SnCdO2 in Cm, on the lattice of SnGeO2 / rev-vdW-DF2 / mean nearest-neighbor separation: 2.237 Å / Cd-site bond length averaged over the 2 nearest neighbours: 2.296 Å
HfO₂ (hafnium(IV) oxide), free-standing 2D crystal, under an in-plane biaxial strain of +1.2% / HSEsol / IP: 8.97 eV
CuBi₂LaSe₅ in P3m1 / HSEsol / theoretical E_g: 0.59 eV
HfTiN in Cmmm, [001] axis strained uniaxially by +2.4% / PBEsol / atomic volume: 13.7 Å^3/atom
zinc-blende InP in F-43m / HSE06@PBE / theoretical min. direct gap: 1.332 eV; vs observed: band gap = 1.34 eV (zinc blende, 300 K)
PbTiO₃ (lead(II) titanate) in Amm2 / PBE / atomic volume: 13.0 Å^3/atom; vs observed: PbTiO3 (P4mm): volume = 12.62 Å³/atom (298 K, diffraction)
NbMo3N4 in C2/m / revPBE+SOC / D(E) averaged from about 0.2 eV below to about 0.2 eV above E_F: 0.482 states/eV per atom
CrZrO₃ in Pnma / r2SCAN (remark: not the ground state) / magnetic moment per atom: 0.80 Bohr magnetons per atom